{"compound": "SnMgN2", "space_group": "P3m1", "system": "cell parameters taken from MgGeN2", "method": "PBE", "remark": "without LO-TO splitting", "highest phonon wavenumber at q = 0 (without LO–TO splitting) [cm^-1]": 740}
{"compound": "Sn3HfS6Se2", "space_group": "Cm", "method": "MACE-MPA-0 (machine-learned potential)", "remark": "without LO-TO splitting", "highest phonon wavenumber at q = 0 (without LO–TO splitting) [cm^-1]": 308}
{"compound": "NiSi2", "space_group": "Fm-3m", "method": "GFN1-xTB (tight binding)", "remark": "without LO-TO splitting", "highest phonon wavenumber at q = 0 (without LO–TO splitting) [cm^-1]": 185}
{"compound": "hexagonal LaCl3", "method": "PBEsol", "remark": "without LO-TO splitting", "highest phonon wavenumber at q = 0 (without LO–TO splitting) [cm^-1]": 251, "lab value": "highest zone-centre phonon = 217 cm⁻¹ (Raman scattering)"}
{"compound": "ZrHfBa2O6", "space_group": "P4/mmm", "method": "PBEsol", "remark": "without LO-TO splitting", "highest phonon wavenumber at q = 0 (without LO–TO splitting) [cm^-1]": 734}
{"compound": "rock-salt ZrN", "space_group": "Fm-3m", "method": "r2SCAN", "remark": "without LO-TO splitting", "highest phonon wavenumber at q = 0 (without LO–TO splitting) [cm^-1]": 489}
{"compound": "Ta5NbHf4Si6", "space_group": "P3", "method": "PET-OMAD-S (machine-learned potential)", "remark": "without LO-TO splitting", "highest phonon wavenumber at q = 0 (without LO–TO splitting) [cm^-1]": 408}
{"compound": "Hg3BeS3Te", "space_group": "Pmm2", "method": "MACE-MPA-0 (machine-learned potential)", "remark": "without LO-TO splitting", "highest phonon wavenumber at q = 0 (without LO–TO splitting) [cm^-1]": 432}
{"compound": "ZnLi6Cl8", "space_group": "Fm-3m", "method": "LDA", "remark": "without LO-TO splitting", "highest phonon wavenumber at q = 0 (without LO–TO splitting) [cm^-1]": 417}
{"compound": "hexagonal-diamond Ge", "space_group": "P63/mmc", "system": "at 3 GPa", "method": "optB88-vdW", "remark": "without LO-TO splitting", "highest phonon wavenumber at q = 0 (without LO–TO splitting) [cm^-1]": 289, "lab value": "Ge (4-layer polytype, P63/mmc) at ambient pressure: highest zone-centre phonon = 299 cm⁻¹ (powder, Raman)"}
{"compound": "CsNO", "space_group": "Amm2", "method": "MACE-MPA-0 (machine-learned potential)", "remark": "doubtful: it relaxed to a cell whose proportions differ from the given one's by over 8%; without LO-TO splitting", "highest phonon wavenumber at q = 0 (without LO–TO splitting) [cm^-1]": 1337}
{"compound": "AuNbP2", "space_group": "R-3m", "method": "PET-MAD-S 1.6 (machine-learned potential)", "remark": "doubtful: it relaxed to a cell whose proportions differ from the given one's by over 8%; without LO-TO splitting", "highest phonon wavenumber at q = 0 (without LO–TO splitting) [cm^-1]": 317}
{"compound": "Al4Ba", "space_group": "I4/mmm", "system": "at a pressure of 6 GPa", "method": "PET-OMat-S (machine-learned potential)", "remark": "without LO-TO splitting", "highest phonon wavenumber at q = 0 (without LO–TO splitting) [cm^-1]": 365}
{"compound": "Al4SbP3", "space_group": "P-43m", "method": "GFN1-xTB (tight binding)", "remark": "without LO-TO splitting", "highest phonon wavenumber at q = 0 (without LO–TO splitting) [cm^-1]": 384}
{"compound": "CuInO", "space_group": "Aem2", "method": "MACE-MPA-0 (machine-learned potential)", "remark": "without LO-TO splitting", "highest phonon wavenumber at q = 0 (without LO–TO splitting) [cm^-1]": 604}
{"compound": "LaOBiTe2", "space_group": "P4/nmm", "method": "SevenNet-l3i5+D3(BJ) (machine-learned potential)", "remark": "without LO-TO splitting", "highest phonon wavenumber at q = 0 (without LO–TO splitting) [cm^-1]": 420}
{"compound": "PdNiSi2", "space_group": "P21/m", "method": "SevenNet-l3i5 (machine-learned potential)", "remark": "without LO-TO splitting", "highest phonon wavenumber at q = 0 (without LO–TO splitting) [cm^-1]": 364}
{"compound": "Al5CuNi", "space_group": "Cm", "method": "SevenNet-l3i5 (machine-learned potential)", "remark": "without LO-TO splitting", "highest phonon wavenumber at q = 0 (without LO–TO splitting) [cm^-1]": 370}
{"compound": "GaCu4AsO8", "space_group": "I-4m2", "method": "PET-OMat-S (machine-learned potential)", "remark": "without LO-TO splitting", "highest phonon wavenumber at q = 0 (without LO–TO splitting) [cm^-1]": 688}
{"compound": "InSc3N4", "space_group": "Pm-3m", "system": "cell parameters taken from Sc3TiN4", "method": "r2SCAN", "remark": "without LO-TO splitting", "highest phonon wavenumber at q = 0 (without LO–TO splitting) [cm^-1]": 610}
{"compound": "HfTiN2", "space_group": "C2/m", "method": "PET-MAD-S 1.6 (machine-learned potential)", "remark": "without LO-TO splitting", "highest phonon wavenumber at q = 0 (without LO–TO splitting) [cm^-1]": 603}
{"compound": "NiAs-type NiTe", "space_group": "P63/mmc", "system": "+0.5% biaxial strain in the (0001) plane", "method": "PBEsol", "remark": "without LO-TO splitting", "highest phonon wavenumber at q = 0 (without LO–TO splitting) [cm^-1]": 220}
{"compound": "PtSSe", "system": "sheet", "method": "PBEsol", "remark": "without LO-TO splitting", "highest phonon wavenumber at q = 0 (without LO–TO splitting) [cm^-1]": 320}
{"compound": "purple plague (Al2Au)", "space_group": "Fm-3m", "method": "EAM (force field)", "remark": "without LO-TO splitting", "highest phonon wavenumber at q = 0 (without LO–TO splitting) [cm^-1]": 191}
{"compound": "MoSeTe", "system": "nanosheet, -0.75% in-plane uniaxial strain perpendicular to the shortest lattice vector", "method": "PBE", "remark": "without LO-TO splitting", "highest phonon wavenumber at q = 0 (without LO–TO splitting) [cm^-1]": 316}
{"compound": "α-CsPbI3", "space_group": "Pm-3m", "system": "at 3 GPa", "method": "PET-MAD-S 1.6+D3(BJ) (machine-learned potential)", "remark": "without LO-TO splitting", "highest phonon wavenumber at q = 0 (without LO–TO splitting) [cm^-1]": 134}
{"compound": "GaInAsSb", "space_group": "Pmm2", "method": "PBE", "remark": "without LO-TO splitting", "highest phonon wavenumber at q = 0 (without LO–TO splitting) [cm^-1]": 213}
{"compound": "Li6MgCl8", "space_group": "Fm-3m", "method": "LDA", "remark": "without LO-TO splitting", "highest phonon wavenumber at q = 0 (without LO–TO splitting) [cm^-1]": 420}
{"compound": "Hg3Sn", "space_group": "C2/m", "system": "on the lattice of In3Sn", "method": "PET-OMAD-S (machine-learned potential)", "remark": "doubtful; without LO-TO splitting", "highest phonon wavenumber at q = 0 (without LO–TO splitting) [cm^-1]": 109}
{"compound": "Pb3PtSe2Te2", "space_group": "Pm", "method": "SevenNet-0 (machine-learned potential)", "remark": "without LO-TO splitting", "highest phonon wavenumber at q = 0 (without LO–TO splitting) [cm^-1]": 210}
{"compound": "cubic TiC", "system": "at a pressure of 5 GPa", "method": "MEAM (force field)", "remark": "without LO-TO splitting", "highest phonon wavenumber at q = 0 (without LO–TO splitting) [cm^-1]": 691}
{"compound": "InNa", "space_group": "Fd-3m", "method": "r2SCAN+SOC", "remark": "without LO-TO splitting", "highest phonon wavenumber at q = 0 (without LO–TO splitting) [cm^-1]": 175}